Compound; Space group; Case; Functional; Result; expt.
SiGe; Pm, no. 6; -; PBE; "lattice parameter a 6.867 Å; lattice constant b 3.973 Å; c lattice constant 6.867 Å"; -
KNaLi2Se2; P4mm, no. 99; substitutional phosphorus impurity at the selenium site (site 1 of 2), 6.25% P doping, +1% biaxial strain in the (001) plane; PBE; "lattice parameter a 4.409 Å; c lattice constant 7.112 Å; average distance from the impurity site to the 4 nearest atoms 2.630 Å; relative variation of the volume per atom 0.029 %"; -
TaNb3O8; Cmmm, no. 65; -; PBEsol; "lattice parameter a 6.948 Å; lattice constant b 6.961 Å; c lattice constant 5.786 Å"; -
NiCoAl4; I422, no. 97; -; PBE; "lattice parameter a 5.782 Å; c lattice constant 5.075 Å; crystallographic density Dx 4.416 g cm⁻³; nearest-neighbor distance averaged over all atoms 2.463 Å; average bond length from Ni to its 10 closest atoms 2.478 Å"; -
CoGa2O4; Fd-3m; -; PBE; lattice parameter a 8.448 Å; a = 8.307 Å (spinel)
silver monoxide (AgO); P42/mmc, no. 131; substitutional nitrogen impurity at the oxygen site, N doping level: 12.5%; r2SCAN; "lattice parameter a 3.223 Å; c lattice constant 5.535 Å; average distance from the impurity site to the 4 nearest atoms 2.098 Å; relative variation of the volume per atom -1.014 %"; -
InAl2Sb3; P3m1, no. 156; -; PBEsol; "lattice parameter a 4.446 Å; c lattice constant 10.87 Å"; -
tetragonal lanthanum dicarbide; I4/mmm, no. 139; -; PBE; "lattice parameter a 3.950 Å; c lattice constant 6.571 Å"; a = 3.94, c = 6.572 Å (body-centred tetragonal)
Nb2AsP; Pc, no. 7; -; PBEsol; "lattice parameter a 4.781 Å; lattice constant b 4.782 Å; c lattice constant 6.195 Å; crystallographic density Dx 7.415 g cm⁻³; nearest-neighbor distance averaged over all atoms 2.544 Å; β angle of the conventional unit cell 112.7 °"; -
aluminium tantalate (AlTaO4); C2/m, no. 12; -; PBEsol; "lattice parameter a 12.15 Å; lattice constant b 3.782 Å; c lattice constant 6.454 Å; crystallographic density Dx 6.391 g cm⁻³; nearest-neighbor distance averaged over all atoms 1.866 Å; β angle of the conventional unit cell 107.7 °"; "a = 12.135, b = 3.776, c = 6.449 Å (database entry for the structure in Z. Anorg. Allg. Chem. 596, on the paper's own axes); AlTaO4 (alumotantite, Pbcn): density 7.47 g/cm³"
Ag3Sb; Pmm2; under -0.5% of biaxial strain in the (001) plane; PBEsol; "lattice parameter a 3.137 Å; lattice constant b 4.660 Å; c lattice constant 5.136 Å"; Ag3Sb (Pmm2): a = 2.979, b = 4.813, c = 5.215 Å (diffraction, on the paper's own axes)
ZrGe2SiO8; C2/m, no. 12; substitutional bismuth impurity at the zirconium site, 1 out of 4; LDA; "lattice parameter a 8.693 Å; lattice constant b 5.942 Å; c lattice constant 4.467 Å; average distance from the impurity site to the 6 nearest atoms 2.149 Å; relative variation of the volume per atom 1.164 %"; -
SiSn; Ama2, no. 40; substitutional arsenic impurity at the silicon site (3-fold site), 1 out of 16; PBEsol; "lattice parameter a 5.276 Å; lattice constant b 6.293 Å; c lattice constant 10.27 Å; mean shortest interatomic distance from the doping site 2.472 Å; relative variation of the volume per atom 0.434 %"; -
MnCo6Pt; P4/mmm, no. 123; substitutional zinc impurity at the cobalt site (next to 8 Co and 4 Mn), Zn doping level: 8.33%; PBEsol; "lattice parameter a 3.571 Å; c lattice constant 7.106 Å; average distance from the impurity site to the 12 nearest atoms 2.529 Å; relative variation of the volume per atom 3.581 %"; -
GeBi2Te4; R3m, no. 160; substitutional antimony impurity at the germanium site, 1 out of 4; rVV10; "lattice parameter a 4.464 Å; c lattice constant 42.10 Å; average distance from the impurity site to the 3 nearest atoms 3.002 Å; relative variation of the volume per atom 1.447 %"; -
InGa3Al2P6; Pmm2; Zn substituting for Al, 1 in 4; PBEsol; "lattice parameter a 3.881 Å; lattice constant b 11.62 Å; c lattice constant 5.560 Å; average distance from the impurity site to the 4 nearest atoms 2.345 Å; relative variation of the volume per atom -0.614 %"; -
marcasite-type ruthenium diantimonide; Pnnm, no. 58; substitutional platinum impurity at the ruthenium site, 1 out of 8; PBEsol; "lattice parameter a 5.922 Å; lattice constant b 6.653 Å; c lattice constant 3.238 Å; average distance from the impurity site to the 6 nearest atoms 2.674 Å; relative variation of the volume per atom 1.250 %"; -
Zn3S2Se; P3m1, no. 156; substitutional chlorine impurity at the selenium site (site 1 of 2), 1 out of 8; PBE; "lattice parameter a 3.923 Å; c lattice constant 19.34 Å; average distance from the impurity site to the 4 nearest atoms 2.582 Å; relative variation of the volume per atom 1.022 %"; -
MgCdS2; P3m1, no. 156; -; r2SCAN; "lattice parameter a 4.093 Å; c lattice constant 6.627 Å; crystallographic density Dx 3.469 g cm⁻³; nearest-neighbor distance averaged over all atoms 2.477 Å; shortest nearest-neighbor distance 2.454 Å"; -
NbSiC2; R3m; B substituting for Si, 1 in 7; PBEsol; "lattice parameter a 3.160 Å; c lattice constant 16.43 Å; average distance from the impurity site to the 4 nearest atoms 1.756 Å; relative variation of the volume per atom -2.430 %"; -
Co2NiSi6; I4/mmm, no. 139; -; PBEsol; "lattice parameter a 3.766 Å; c lattice constant 15.97 Å; crystallographic density Dx 5.059 g cm⁻³; nearest-neighbor distance averaged over all atoms 2.293 Å; shortest nearest-neighbor distance 2.281 Å"; -
ZrTi3N4; C2/m, no. 12; substitutional lead impurity at the titanium site (site 1 of 2), Pb doping level: 16.7%; PBEsol; "lattice parameter a 10.22 Å; lattice constant b 3.163 Å; c lattice constant 5.501 Å; average distance from the impurity site to the 6 nearest atoms 2.398 Å; relative variation of the volume per atom 9.880 %"; -
BaSeS; Cc; -; PBE; "lattice parameter a 9.522 Å; lattice constant b 4.913 Å; c lattice constant 9.283 Å; crystallographic density Dx 4.296 g cm⁻³; nearest-neighbor distance averaged over all atoms 2.600 Å; β angle of the conventional unit cell 117.8 °"; -
Sn2SH2; C2/m, no. 12; substitutional phosphorus impurity at the sulfur site, 1 out of 6; rev-vdW-DF2; "lattice parameter a 8.718 Å; lattice constant b 7.591 Å; c lattice constant 5.548 Å; average distance from the impurity site to the 14 nearest atoms 3.098 Å; relative variation of the volume per atom -2.873 %"; -
Al4Se3S; P3m1; -; PBE+D3(BJ); "lattice parameter a 3.689 Å; c lattice constant 16.21 Å"; -
CdZn3Se4; P-43m, no. 215; substitutional indium impurity at the cadmium site, 1 out of 4; PBEsol; "lattice parameter a 5.775 Å; average distance from the impurity site to the 4 nearest atoms 2.633 Å; relative variation of the volume per atom 1.566 %"; -
HfWN; P31m, no. 157; substitutional carbon impurity at the nitrogen site (site 1 of 2), C doping level: 16.7%; LDA; "lattice parameter a 5.260 Å; c lattice constant 4.919 Å; average distance from the impurity site to the 6 nearest atoms 2.156 Å; relative variation of the volume per atom 0.521 %"; -
Mg6SiGe2; Immm, no. 71; -; PBEsol; "lattice parameter a 4.491 Å; lattice constant b 6.345 Å; c lattice constant 13.46 Å; crystallographic density Dx 2.763 g cm⁻³; nearest-neighbor distance averaged over all atoms 2.743 Å; shortest nearest-neighbor distance 2.740 Å"; -
Hf2TiN3; Immm, no. 71; substitutional tantalum impurity at the hafnium site, Ta doping level: 10%; PBE; "lattice parameter a 3.153 Å; lattice constant b 4.441 Å; c lattice constant 9.438 Å; average distance from the impurity site to the 6 nearest atoms 2.229 Å; relative variation of the volume per atom -0.585 %"; -
HfSnS2Se2; Pm, no. 6; -; PBE+D3(BJ); "lattice parameter a 5.970 Å; lattice constant b 3.679 Å; c lattice constant 6.531 Å; crystallographic density Dx 6.012 g cm⁻³; nearest-neighbor distance averaged over all atoms 2.580 Å; average bond length from Sn to its 6 closest atoms 2.664 Å"; -
chalcopyrite CuAlS2; I-42d; -; PBE; "lattice parameter a 5.348 Å; c lattice constant 10.57 Å; crystallographic density Dx 3.397 g cm⁻³; nearest-neighbor distance averaged over all atoms 2.296 Å; shortest nearest-neighbor distance 2.284 Å"; a = 5.323, c = 10.44 Å (chalcopyrite, 298 K), density 3.47 g/cm³ (chalcopyrite)
CsGaTe2; C2/c, no. 15; -; PBEsol; "lattice parameter a 11.83 Å; lattice constant b 11.83 Å; c lattice constant 17.85 Å"; -